Cd6Zn (R-3) by SevenNet-l3i5 (machine-learned potential) → incompressibility 35 GPa
rhombohedral Ga₂In₅As₂Sb₅ (R3m, no. 160) by PET-OMat-S (machine-learned potential) → incompressibility 41 GPa
beta-InSe (P63/mmc), started as P63/mmc by PBEsol+D3(BJ) → incompressibility 34 GPa; vs experimental value: InSe (3-layer polytype, R3m): bulk modulus 35 GPa (ultrasonic measurement)
orthorhombic ordered CrSeCl₀.₅I₀.₅ (Pmm2, no. 25) by rev-vdW-DF2 → incompressibility 30 GPa
WC-type MoN by DFT-LDA → incompressibility 395 GPa; vs experimental value: MoN (hexagonal delta, P63mc): bulk modulus 335 GPa (powder, synchrotron XRD in diamond-anvil cell)
tetragonal Ba₂RuZnN (P4/mmm, no. 123) by SevenNet-0 (machine-learned potential) → incompressibility 46 GPa
ZnPb2Sn3Te5Se (Cm) by PET-MAD-S 1.6 (machine-learned potential) → incompressibility 27 GPa
tetragonal Ru₂PtGa₃ (P4/mmm, no. 123) by SevenNet-0 (machine-learned potential) → incompressibility 177 GPa
PdRuF6 (P3) by SevenNet-0 (machine-learned potential) → incompressibility 19 GPa
monoclinic Al₄N₃P (Cm, no. 8) by GGA-PBEsol → incompressibility 151 GPa
Sr4ZnCdSn4O2S12 (P-4), on the lattice of Sr4ZnCdGe4O2S12 by GGA-PBEsol → incompressibility 60 GPa
rhombohedral Co₂IrAl₄ (R3̄m, no. 166) by r²SCAN → incompressibility 169 GPa
monoclinic La₂Fe₂Al₂C (C2/m, no. 12) by MACE-MPA-0 (machine-learned potential) (remark: doubtful: it relaxed to a cell whose proportions differ from the given one's by over 8%) → incompressibility 69 GPa
orthorhombic Pt₂CoSi (Fmmm, no. 69) by PET-OMat-S (machine-learned potential) → incompressibility 207 GPa
rhombohedral As₂S₂Se (R3̄m, no. 166), on the lattice of Sc2S2Se by PET-OMat-S+D3(BJ) (machine-learned potential) → incompressibility 28 GPa
orthorhombic Mn₅Co₆Ge (Immm, no. 71) by GGA-PBEsol → incompressibility 225 GPa